First-principles data

Nb5TaC4 (C2/m) was studied in DFT-r2SCAN (remark: metallic, and in good metals electrons carry most of the heat), where its bulk-to-shear modulus ratio equals 1.80, its v_l equals 7.03 km s⁻¹, its transverse sound velocity equals 3.98 km s⁻¹, its average elastic wave velocity v_m equals 4.42 km s⁻¹, its Debye temperature equals 559 K and its κ_min equals 1.5 W m⁻¹ K⁻¹.
Within r2SCAN+U, MnPtTiO6 (P-31c) is found to have a ΔE_hull of 102 meV atom⁻¹, a calculated density of 7.32 g/cm^3 and an E_form (SOC) of -1.861 eV atom⁻¹.
Within DFT-r2SCAN, In2Ir2Mg3 (R-3m) is found to have a Fermi-level DOS including spin-orbit effects of 0.43 per eV per atom.
Within DFT-r2SCAN, Pt2Ge3 (P21/m) is found to have a spectral width of the indefinite-permittivity range of 0.00 eV and an average interband dielectric loss factor ε″ over the 800–2500 nm band of 35.
RhVNb2 (P4_2/mmc) was studied in DFT-r2SCAN, where its number of electrons in occupied 4d states per Nb atom equals 4.3, its occupied Nb 4d band center relative to the Fermi level equals -2.30 eV, its number of electrons in occupied 3d states per V atom equals 3.8, its occupied V 3d band center relative to the Fermi level equals -1.40 eV, its number of electrons in occupied 4d states per Rh atom equals 8.1 and its occupied Rh 4d band center relative to the Fermi level equals -3.19 eV.
Within DFT-r2SCAN, Mn3MoTi2 (P4/mmm) is found to have a size of the Mo NMR quadrupolar coupling C_Q of 0.284 MHz and a maximum molybdenum nuclear quadrupole resonance (NQR) frequency of 0.085 MHz.
Within r2SCAN+rVV10, MnSr2SbSe5 (Cmc2_1) is found to have a logarithmic volume derivative of the magnetic moment of 0.13 and a bulk modulus of 43.4 GPa.
Within DFT-r2SCAN, In7Mg3 (C2/m) is found to have a modulus of elasticity in shear of 10.4 GPa, a Young's modulus of 29.1 GPa, a Poisson's ratio (μ) of 0.39, a calculated density of 6.07 g/cm^3, a bulk modulus of 45.5 GPa and an A^U of 0.09.
Co4La (I4/mmm) was studied in DFT-r2SCAN, where its principal EFG component V_zz at the La site equals -3.68 ×10²¹ V/m², its lanthanum electric field gradient (EFG) asymmetry parameter equals 0.00, its size of the La NMR quadrupolar coupling C_Q equals 18.3 MHz and its maximum lanthanum nuclear quadrupole resonance (NQR) frequency equals 3.92 MHz.
Within r2SCAN+rVV10, ZnBa2SbN (P2_1/m) is found to have an average Bader charge of Ba of 1.34 e, an average Bader charge of Zn of 0.33 e, an average Bader charge of Sb of -1.30 e and an average Bader charge of N of -1.70 e.
Within DFT-r2SCAN, Al4Zn3AuLa2 (P-4m2) is found to have an interband ε_2 at 3 eV of 15 and an interband ε_2 at 5 eV of 8.0.
Within r2SCAN+U, manganese metavanadate (P-31m) (remark: Some of its fitted couplings may be false, so none of these values can be relied on) is found to have a Néel point of 74 K, a mean-field critical temperature of 97 K, a Curie–Weiss temperature of 56 K, a bandwidth of spin-wave excitations of 14 meV, a maximum spin-wave velocity of 2.6 km s⁻¹ and a slowest spin-wave velocity v_sw of 1.8 km s⁻¹. When MnV2O6 (C2/m) is measured, the Néel temperature is 20 K (for Mn, of the Mn moments, from magnetisation measurements, on a polycrystal).